DFT results

triclinic C6H12N2O8 (space group P-1, no. 2) (at 4 GPa) was studied in r2SCAN+D3(BJ)-ATM, where its volume per atom equals 7 Å³ per atom. Experimentally, C6H12N2O8 (P-1) at ambient pressure has a volume of 8.99 Å³/atom (120 K, diffraction).
Within r²SCAN, cubic PtZn7 (space group Fm-3m, no. 225) (under biaxial strain of +1% in the (110) plane) (remark: doubtful: the k-mesh, or the interpolation on it, may be too coarse) is found to have a volume per atom of 14 Å³ per atom.
hexagonal boron nitride (uniaxially strained by +1.5% along [1-100]) was studied in rev-vdW-DF2, where its volume per atom equals 9 Å³ per atom. When unstrained BN (P63/mmc) is measured, the volume is 9.04 Å³/atom (diffraction).
Within r²SCAN, Pt2GeSn (space group Fdd2) is found to have a volume per atom of 19 Å³ per atom.
Within EDIP (force field), 21H-silicon carbide (under biaxial strain of -3% in the (0001) plane) is found to have a volume per atom of 10 Å³ per atom. Measurements on unstrained SiC (27-layer polytype, R3m) find a volume of 10.34 Å³/atom (diffraction).
Within r2SCAN+D3(BJ), monoclinic C14H18Ag2Cl4N2 (space group C2/m, no. 12) (under biaxial strain of +1.5% in the (001) plane) is found to have a volume per atom of 11 Å³ per atom.
Within DFT-LDA, wurtzite indium nitride (under biaxial strain of +2.25% in the (0001) plane) is found to have a volume per atom of 16 Å³ per atom. Experimentally, unstrained InN (P63mc) has a volume of 15.39 Å³/atom (diffraction).
cubic ZnAg3 (space group Pm-3m, no. 221) was studied in MACE-MPA-0 (machine-learned potential), where its volume per atom equals 17 Å³ per atom.